First-principles data

Formula  Space group  Functional  Volume [Å³ per atom]  experimental value
ThTe2  Pnma  DFT (r2SCAN)  32.0  -
NiBF5  I-4  r²SCAN+U  11.3  -
Al2Ni3Mg3  P4/mmm  DFT (r2SCAN)  14.7  -
CsThIr4Si4  P4/mmm  DFT (r2SCAN)  20.8  -
Te2SO7  Pmn21  r²SCAN+D4  14.4  volume = 14.33 Å³/atom (diffraction)
MnNi5O6  P-3m1  r²SCAN+U  9.4  -
Hf6CsSi10Te2  P-4m2  DFT (r2SCAN)  19.3  -
Sc2GeO5  P-1  DFT (r2SCAN)  12.2  Sc2GeO5 (C2/c): volume = 12.69 Å³/atom (diffraction)
Ti9Al2Ni4O25  P21/m  r²SCAN+U  11.1  -
Li2Ni2S3O12  Cc  r²SCAN+U  11.2  -
CaCeAlSiO6  R3  r²SCAN+U  10.0  -
Ta16S31  R3m  DFT (r2SCAN)  21.2  -